First-principles data

r2SCAN+U run on CsV2O5 (space group Ama2) finished: formation energy per atom = -2.4 eV atom⁻¹
r2SCAN+rVV10 run on Ge2As4Te3 (space group P-3m1) finished: formation energy per atom = 0.0 eV atom⁻¹
GGA-PBE run on NaLuS2 (space group R-3m) finished: magnetic moment = 0.0 Bohr magnetons per atom
GGA-PBE run on CaYAsTe (space group P2_1/m) finished: magnetic moment = 0.0 Bohr magnetons per atom
r2SCAN meta-GGA run on Be6SiC4 (space group P-42m) finished: magnetic moment = 0.0 Bohr magnetons per atom
r2SCAN+rVV10 run on NpTe (space group Fm-3m) finished: formation energy per atom = -1.2 eV atom⁻¹
r2SCAN meta-GGA run on Ni2CuAl (space group Fm-3m) finished: formation energy per atom = -0.4 eV atom⁻¹ [experiment: Ni2CuAl (alloy, Pm-3m): formation enthalpy = -155.6 kJ/mol (high-temperature direct reaction calorimetry)]
r2SCAN+U run on LiCr2O4 (space group Pmn2_1) finished: formation energy per atom = -2.3 eV atom⁻¹
r2SCAN+rVV10 run on Hf2Nb2O9 (space group Ima2) finished: average volume per atom = 10 A^3/atom
r2SCAN meta-GGA run on TiRe (space group Pm-3m) finished: incompressibility = 241 GPa
r2SCAN meta-GGA run on LiTi2Al (space group Fm-3m) finished: maximum magnetic moment on an individual atom = 0.89 μB, magnetization = 0.00 T, absolute DOS spin polarization at EF = 0.0 %, FM stabilisation energy against the most favourable competing order = -19 meV per magnetic atom
r2SCAN+U run on monoclinic lithium manganese(III) oxide finished: average volume per atom = 9 A^3/atom [experiment: LiMnO2 (Pmmn): volume = 9.26 Å³/atom (diffraction)]
PBEsol+DMFT at 600 K, paramagnetic run on Sr4Fe3ZrO12 (space group R-3), double counting: following, kelvin: 600 finished: largest long-time local moment (z component, paramagnetic DMFT) = 3.8 μB, largest DMFT instantaneous on-site magnetic moment (z component) = 3.93 μB
HSE06 hybrid DFT run on K2PdTe2 (space group Immm) finished: calculated band-gap energy = 0.9 eV
r2SCAN meta-GGA run on LiBe5 (space group F-43m) finished: calculated band-gap energy = 0.0 eV
r2SCAN+rVV10 run on potassium tetrafluoronickelate(II) (K2NiF4) (space group I4/mmm) finished: average volume per atom = 15 A^3/atom [experiment: volume = 15.06 Å³/atom (diffraction)]
r2SCAN meta-GGA run on Mg3CrN4 (space group I-42m) finished: D_calc = 3.13 g/cm³, decomposition energy (negative if stable) = 40 meV/atom, crystal binding energy relative to isolated atoms = 4.31 eV atom⁻¹
r2SCAN meta-GGA run on Zr2IBr2Cl3 (space group Amm2) finished: formation energy per atom = -1.7 eV atom⁻¹
r2SCAN+rVV10 run on cesium tetraiodomercurate (Cs2HgI4) (space group Fd-3m) finished: average volume per atom = 54 A^3/atom [experiment: Cs2HgI4 (P21): volume = 50.80 Å³/atom (diffraction)]
r2SCAN meta-GGA run on AsSeS (space group P3121) finished: average volume per atom = 30 A^3/atom
r2SCAN meta-GGA run on Cu2PO4 (space group I-42m) finished: formation energy per atom = -1.5 eV atom⁻¹
r2SCAN+U run on KCoF4 (space group C2/c) finished: calculated smallest direct gap = 2.71 eV
r2SCAN meta-GGA run on LiGaSiTe4 (space group I-4) finished: formation energy per atom = -0.4 eV atom⁻¹
HSE06 hybrid DFT run on Nb2Mo2O11 (space group C2/m) finished: calculated smallest direct gap = 2.43 eV
r2SCAN meta-GGA run on MgNiP (space group P-6m2) finished: magnetic moment = 0.0 Bohr magnetons per atom
r2SCAN+rVV10 run on Cs2PtXe2 (space group I-42d) finished: formation energy per atom = 0.1 eV atom⁻¹
r2SCAN+rVV10 run on AgVI3 (space group R-3) finished: D_calc = 5.67 g/cm³, decomposition energy (negative if stable) = 24 meV/atom, crystal binding energy relative to isolated atoms = 3.09 eV atom⁻¹
r2SCAN+rVV10 run on Ba2PCl (space group R-3m) finished: D_calc = 4.07 g/cm³, crystal binding energy relative to isolated atoms = 4.32 eV atom⁻¹ [experiment: density = 4.01 g/cm³ (anti-α-NaFeO2 type)]
spin-polarised G0W0 from HSE06 (with PBE+U's spin-orbit coupling added) run on NiCrO3 (space group R-3), start: HSE06 finished: HSE06+G0W0 band gap with spin-orbit coupling = 1.68 eV, CBM spin splitting (G0W0+SOC, HSE06 starting point) = 1.18 eV, energy of the lowest unoccupied d state above the CBM (G0W0 on HSE06, with SOC) = 0.00 eV
r2SCAN+U run on Ni6SiO8 (space group Fm-3m) finished: magnetic moment = 0.0 Bohr magnetons per atom
GGA-PBE run on SmPt2Al3 (space group P6/mmm) (remark: 4f moments left out) finished: magnetic moment = 0.0 Bohr magnetons per atom
HSE06 hybrid DFT run on lanthanum metaborate (LaB3O6) (space group R3) finished: high-frequency dielectric constant ε∞ = 3.47, lowest zone-center optical phonon frequency = 148 cm-1, highest zone-centre vibrational frequency including the LO shift = 1211 cm-1